Simulation summary

With HSE, we obtain for Pb₂TeS in R-3m, rhombohedral a computed band gap of 0.96 eV.

Calculations on Sr₂CaMoO₆ in P2₁/c, monoclinic with HSE yield a computed band gap of 3.79 eV. When it is measured, the band gap is 2.7 eV (powder, diffuse reflectance).

With r²SCAN, we obtain for Ni2In-type MnNiGa a computed band gap of 0.00 eV.

With HSE, we obtain for Mg₂Al₂Se₄S in P-3m1, trigonal a computed band gap of 2.36 eV.

Calculations on B2 CoAl in Pm-3m, cubic with r²SCAN yield a computed band gap of 0.00 eV. In experiments on it, the band gap is 0 eV (metallic, no gap).

Calculations on SmFe₂H₆ in P6/mmm, hexagonal with r²SCAN (remark: 4f levels left out) yield a computed band gap of 0.00 eV.

With r²SCAN+rVV10, we obtain for BiInTe in P3m1, trigonal a computed band gap of 0.00 eV.

With r²SCAN+rVV10, we obtain for Ga₄Bi₃As in P-43m, cubic a computed band gap of 0.00 eV.

With HSE06 with spin-orbit coupling, we obtain for Cu₃AsS₄ in I-42m, tetragonal a computed band gap of 0.70 eV. As measured, it has a band gap of 1.2 eV.

Calculations on PbS2 in P-3m1 with HSE yield a computed band gap of 0.88 eV.

Calculations on pseudobrookite Sc₂TiO₅ with DD-RSH-CAM yield a computed band gap of 6.50 eV.

With HSE, we obtain for AcP in P6₃/mmc, hexagonal a computed band gap of 0.97 eV.